DFT results

CaY3Zr2N6 (space group C2/m) by PET-OMAD-S (machine-learned potential) → G_Hill 132.0 GPa, E_Hill 320.7 GPa, ν (Hill average) 0.215, speed of sound (longitudinal, polycrystalline) 7.801 km s⁻¹, polycrystalline transverse sound velocity 4.702 km s⁻¹, ΘD (elastic) 653.5 K
orthorhombic GaAl6N7 (space group Imm2, no. 44) by PBEsol → G_Hill 117.4 GPa, E_Hill 294.5 GPa, ν (Hill average) 0.255, Vickers hardness (empirical model) 17.72 GPa
hexagonal YNi3Si2 (space group P63/mmc, no. 194) by PET-OMat-S (machine-learned potential) → G_Hill 55.13 GPa, E_Hill 145.8 GPa, single-crystal elastic constant C11 240.9 GPa, single-crystal elastic constant C12 148.9 GPa, single-crystal elastic constant C13 79.70 GPa, single-crystal elastic constant C33 173.5 GPa
cubic Fe5Ge3 (space group Im-3m, no. 229) by MACE-MPA-0 (machine-learned potential) → G_Hill 65.03 GPa, E_Hill 170.1 GPa, single-crystal elastic constant C11 196.4 GPa, single-crystal elastic constant C12 123.3 GPa, single-crystal elastic constant C44 95.64 GPa, frequency of the highest optical mode at Γ in the computed cell 262.4 1/cm
rock salt HgTe (space group Fm-3m, no. 225) by PET-OMat-S (machine-learned potential) → G_Hill 18.83 GPa, E_Hill 50.35 GPa, single-crystal elastic constant C11 84.91 GPa, single-crystal elastic constant C12 34.72 GPa, single-crystal elastic constant C44 15.52 GPa, ν (Hill average) 0.337 [observed: HgTe (F-43m): shear modulus 14.7 GPa, Young's modulus 39.4 GPa (290 K, Hill average from single-crystal stiffnesses), Poisson's ratio 0.344 (isotropic average of measured elastic constants)]
monoclinic ordered Mo0.75W0.25Pt2 (space group C2/m, no. 12) by PET-OMAD-S (machine-learned potential) → G_Hill 132.3 GPa, E_Hill 344.1 GPa, frequency of the highest optical mode at Γ in the computed cell 212.3 1/cm, mixing enthalpy with respect to Immm WPt2 and Immm MoPt2 -0.066 meV per atom, ν (Hill average) 0.301, speed of sound (longitudinal, polycrystalline) 4.956 km s⁻¹
KRhS2 (space group C2/m) by HSE06 → G_Hill 40.48 GPa, E_Hill 102.5 GPa, ν (Hill average) 0.266, speed of sound (longitudinal, polycrystalline) 5.456 km s⁻¹, polycrystalline transverse sound velocity 3.081 km s⁻¹, ΘD (elastic) 375.5 K
cubic SrAlO3 (space group Pm-3m, no. 221) by MACE-MPA-0 (machine-learned potential) → G_Hill 59.29 GPa, E_Hill 155.5 GPa, single-crystal elastic constant C11 210.7 GPa, single-crystal elastic constant C12 100.4 GPa, single-crystal elastic constant C44 62.22 GPa, ν (Hill average) 0.311